First-principles data

compound; symmetry; system; theory; remark; result; experimental value
Zr5Se8Te2; P3m1, trigonal; (0001)-plane biaxial strain: -1%; rev-vdW-DF2; -; "D(E) averaged from about 0.4 eV below to about 0.4 eV above EF 0.241 states/eV per atom; strain energy 1.704 meV per atom; average in-plane stress (σxx + σyy)/2 (tensile > 0) -1.055 GPa"; -
AuCu3-type YSn3; Pm-3m, cubic; -; DFT-r2SCAN; without LO-TO splitting; highest-frequency Γ mode without LO–TO splitting 147 cm-1; -
Y5CN4; I4/m, tetragonal; -; DFT-PBEsol; -; "density 5.830 g cm⁻³; mean NN distance 2.400 Å; length of lattice vector a 7.760 Å; c-axis length 4.849 Å; average distance from the Y site to its 6 nearest neighbors 2.444 Å"; -
Nb5CoZn4; P4/mmm, tetragonal; -; DFT-PBEsol; without LO-TO splitting; highest-frequency Γ mode without LO–TO splitting 250 cm-1; -
Sr3Bi2Se6; R-3m, rhombohedral; -; MACE-MPA-0+D3(BJ) (machine-learned potential); -; lowest ω_opt(Γ) (< 0 if imaginary) 26.48 cm-1; -
MgTa2S4; Imm2, orthorhombic; at p = 16 GPa; DFT-HSE06; -; calculated direct gap Eg,dir 0.900 eV; -
AuSb3O6; P2/m, monoclinic; at p = 15 GPa; r²SCANh; -; calculated band-gap energy 1.23 eV; -
Ba2MnO3; P-3m1, trigonal; at p = 4 GPa; DFT-HSE06; doubtful: two programs disagree under PBEsol; calculated band-gap energy 2.51 eV; -
LaY4Cd5; P4/mmm, tetragonal; -; DFT-PBEsol; -; volume 25.7 Å^3/atom; -
Sr2NiSeO6; I4/m, tetragonal; in the unit cell of Sr2NiTeO6; r²SCAN+rVV10; -; magnetic moment per atom 0.20 μ_B/atom; -
TaV3Ge8; Immm, orthorhombic; -; PET-OMat-S (machine-learned potential); -; "modulus of rigidity (Hill average) 90.16 GPa; aggregate Young's modulus Y (VRH) 222.3 GPa; Poisson's ratio νH in the Hill approximation 0.233; polycrystalline longitudinal elastic wave velocity vl 5.601 km s⁻¹; transverse acoustic velocity vT in polycrystalline form 3.306 km s⁻¹; Debye temperature from elastic constants 438.8 K"; -
Co4PtFe; Pmm2, orthorhombic; -; PBEsol+DMFT; -; "maximum dynamically screened moment of a d shell in the paramagnetic state 2.089 μ_B; max. d-shell μ_inst 2.538 μ_B"; -
C32H16O6; P21/c, monoclinic; at p = 3 GPa; rVV10; doubtful: the cell isn't fully relaxed; lowest ω_opt(Γ) (< 0 if imaginary) 25.25 cm-1; -
BaZn3Si; P4/nmm, tetragonal; -; DFT-r2SCAN; -; formation energy per atom -0.18 eV atom⁻¹; -
WP (tungsten phosphide); I41md, tetragonal; -; DFT-HSE06; -; calculated band-gap energy 0.00 eV; WP (B31, Pnma): band gap 0 eV (a metal, no gap)
Fe5Sn; P-3m1, trigonal; (0001)-plane biaxial strain: -4.5%; PBEsol+SOC; -; "D(E) averaged from about 0.2 eV below to about 0.2 eV above EF 0.746 states/eV per atom; maximum spin magnetic moment on a single atom 2.344 μ_B; magnitude of the largest atomic orbital magnetic moment 0.057 μ_B"; -
KAlTe2; P42/m, tetragonal; (001)-plane biaxial strain: -3%; DFT-HSE06; -; volume 47.1 Å^3/atom; -
Ba2CaB6O12; R-3, rhombohedral; -; MACE-MPA-0 (machine-learned potential); -; formation energy per atom -2.87 eV atom⁻¹; -
Np (neptunium); Im-3m, cubic; -; DFT-HSE06; -; volume 16.5 Å^3/atom; Np (Pnma): volume 19.22 Å³/atom (diffraction)
PtS (platinum monosulfide); P42/m, tetragonal; +1.5% [100]/[001] shear strain; GFN1-xTB (tight binding); doubtful; hole eff. mass (directional harmonic avg.) 0.746 m0; -
Cd2Zn6SeSTe6; Cm, monoclinic; -; DFT-PBEsol; -; hole eff. mass (directional harmonic avg.) 0.185 m0; -
CoPt3; P4/mmm; -; WC; -; "D(E) averaged from about 0.2 eV below to about 0.2 eV above EF 1.138 states/eV per atom; ⟨vF⟩ 3.782 10⁵ m/s; spin polarization ratio near the Fermi energy -17.58 %; maximum spin magnetic moment on a single atom 1.954 μ_B; orbital magnetic moment of the most magnetic element 0.064 μ_B"; CoPt3 (Cu3Au type, Pm-3m): ordered moment 1.64 μB (for Co, atomically ordered)
MnN (manganese mononitride); I4/mmm, tetragonal; (001)-plane biaxial strain: +1%; DFT-r2SCAN; -; "D(E) averaged from about 0.4 eV below to about 0.4 eV above EF 0.298 states/eV per atom; maximum spin magnetic moment on a single atom 3.471 μ_B; orbital magnetic moment of the most magnetic element -0.005 μ_B; strain energy 2.455 meV per atom; average in-plane stress (σxx + σyy)/2 (tensile > 0) 4.196 GPa"; unstrained MnN (theta-MnN, tetragonally distorted NaCl type, I4/mmm): ordered moment 3.3 μB (for Mn, 300 K, neutron powder diffraction)
Ti5Co2; C2/c, monoclinic; [010] axis strained uniaxially by -1%; DFT-HSE06; doubtful: the average over energy may be far from the value at the Fermi level itself, and can even change the other way; D(E) averaged from about 0.4 eV below to about 0.4 eV above EF 0.439 states/eV per atom; -
VCo3; I4/mmm, tetragonal; -; PET-OMat-S (machine-learned potential); -; lowest ω_opt(Γ) (< 0 if imaginary) 183.2 cm-1; -
anhydrous phase B (Mg14Si5O24); -; (001)-plane biaxial strain: +2%; rigid-ion Morse (force field); -; volume 10.3 Å^3/atom; unstrained Mg14Si5O24 (Pbam): volume 9.72 Å³/atom (diffraction)
Ni3N2; R-3c, rhombohedral; -; MN15-L; -; D(E) averaged from about 0.2 eV below to about 0.2 eV above EF 1.052 states/eV per atom; -
InGa3AsSb3; Pmm2, orthorhombic; -; r²SCANh; -; calculated band-gap energy 0.57 eV; -
La2Rh4FeAs3; P-4m2; -; PBEsol+DMFT; -; "maximum dynamically screened moment of a d shell in the paramagnetic state 2.502 μ_B; max. d-shell μ_inst 2.728 μ_B"; -
IrPtRh4Ni2Al8; Imm2, orthorhombic; [001] axis strained uniaxially by -4.5%; DFT-PBEsol; -; volume 13.2 Å^3/atom; -
MgGaSiN3; Cc, monoclinic; -; DFT-r2SCAN; doubtful; hole eff. mass (directional harmonic avg.) 1.302 m0; -
LaAu3As2; C2/m, monoclinic; -; PET-OMAD-S (machine-learned potential); -; "modulus of rigidity (Hill average) 22.26 GPa; aggregate Young's modulus Y (VRH) 60.95 GPa; Poisson's ratio νH in the Hill approximation 0.369; polycrystalline longitudinal elastic wave velocity vl 3.038 km s⁻¹; transverse acoustic velocity vT in polycrystalline form 1.384 km s⁻¹; Debye temperature from elastic constants 168.5 K"; -